DFT results

AgCu2AsTe4 (space group Pmn2_1) by r²SCAN → formation energy from the elements -0.04 eV/atom
Hf2TiSe3S3 (space group P1), under an applied pressure of 3 GPa by r2SCAN+D3(BJ) → V/N 21.2 Å³/atom
Ta2HfSiC4 (space group P3m1) by PBEsol → computed VBM–CBM gap 0.00 eV
NbW3 (space group Pm-3n) by HSE06 → V/N 16.5 Å³/atom
YTaO4 (space group I41/amd) by r²SCAN → volumetric mass density 6.304 g cm⁻³, average distance from each atom to its closest neighbor 1.921 Å, length of lattice vector a 7.255 Å, unit-cell parameter c 6.683 Å, avg. distance from Ta to its 4 NNs 1.850 Å [experiment: YTaO4 (phase not stated): density 7.5 g/cm³ (Nb-activated phosphor)]
Na2ThAs2 (space group P-3m1) by PET-OMat-S (machine-learned potential) (remark: without LO-TO splitting) → highest Γ-point phonon frequency 193 cm^-1
CuInBi (space group P6_3mc) by PBEsol (remark: without LO-TO splitting) → highest Γ-point phonon frequency 155 cm^-1
YAuAgIn (space group F-43m) by PBEsol → lowest optical phonon frequency at Γ (imaginary shown as negative) 79.36 cm^-1, λ_e-ph 0.468, mean free path of electrons at room temperature 7.099 nm
NaAgF2 (space group P21/m) by r²SCAN → lowest optical phonon frequency at Γ (imaginary shown as negative) 64.70 cm^-1, ⟨ε_∞⟩ 2.860, long-wavelength refractive index n_∞ averaged over polarisation directions 1.691
Ba2ScTiO6 (space group Fm-3m), on the lattice of Ba2ScSnO6 by LDA → electronic DOS in a window of about ±0.2 eV centered on the Fermi energy 0.679 states/eV per atom
LiCuInAlTe4 (space group I-4), +1% axial strain in the [110] direction by PBEsol (remark: without LO-TO splitting) → highest Γ-point phonon frequency 364 cm^-1
MgCd2Zn5Te8 (space group P3m1) by PET-OMat-S+D3(BJ) (machine-learned potential) → shear modulus (VRH average) 16.27 GPa, modulus of elasticity (Hill average) 43.38 GPa, elastic modulus C11 64.59 GPa, elastic modulus C12 34.02 GPa, elastic modulus C13 27.35 GPa, elastic modulus C33 84.16 GPa
Zn6InSn (space group P-6m2) by optB88-vdW (remark: doubtful: it includes the strain energy of another functional's geometry) → formation energy from the elements 0.17 eV/atom
PdPtSn2S8 (space group P-1) by HSE06+D3(BJ) → electron effective mass m* 0.55 m_0
NaTlCdTe2 (space group C2/m) by r²SCAN → V/N 34.1 Å³/atom
ZrVCSi (space group P-3m1), at the lattice parameters of TiVCSi by rVV10 → computed VBM–CBM gap 0.00 eV
PtCdAg2 (space group P-6m2) by LDA → formation energy from the elements -0.02 eV/atom
Cs2NaTa3O9 (space group P-3m1) by LDA → formation energy from the elements -2.87 eV/atom
B2 YZn by PET-OMAD-S (machine-learned potential) → polycrystalline longitudinal sound velocity 4.122 km/s, polycrystalline shear wave velocity 2.272 km/s, elastic-constant Debye temperature T_D 269.8 K [experiment: Debye temperature 306.8 K (single crystal, from elastic constants, single-crystal elastic constants)]
Hf3NbRu2Zn2 (space group I4mm) by r²SCAN → electronic DOS in a window of about ±0.4 eV centered on the Fermi energy 0.638 states/eV per atom, Γ-point frequency of the computational cell's topmost phonon branch 219.3 cm^-1, E_mix (ref. Hf2RuZn and Nb2RuZn, both P4/mmm) 23.47 meV/atom
VRh3 (space group R-3m) by PBEsol → electronic DOS in a window of about ±0.4 eV centered on the Fermi energy 0.743 states/eV per atom
La2Al3Si (space group Pmm2) by HSE06 → V/N 24.1 Å³/atom
CdHgZn2S4 (space group R3m), [11-20] axis strained by -4.5%, remaining dimensions unchanged by r²SCAN → strain energy 14.33 meV/atom, longitudinal stress in uniaxial tension (+) or compression (−) -4.606 GPa
MgTi2O5 (space group Cmcm) by HSE06 → V/N 13.1 Å³/atom [experiment: volume 11.37 Å³/atom (diffraction)]